Calculated properties

[r2SCAN+rVV10] ZnSiSb2 [I-42d], nonmagnetic calculation: volume = 27.1 Å³ per atom
[r2SCAN meta-GGA] CrVTiZrGe2(10-1) slab [P21/m]: work function = 3.69 eV
[r2SCAN+rVV10] BiOS [P1]: density = 7.26 g/cm³, energy above competing phases = 34 meV/atom, cohesive energy = 3.79 eV/atom
[r2SCAN+U+rVV10] ferric oxide [Pna21]: shear modulus = 66 GPa, Young's modulus = 177 GPa [experimental value: Fe2O3 (R-3c): Young's modulus = 228 GPa (298 K); Fe2O3 (hematite, R-3c): shear modulus = 91 GPa (298 K, isotropic average)]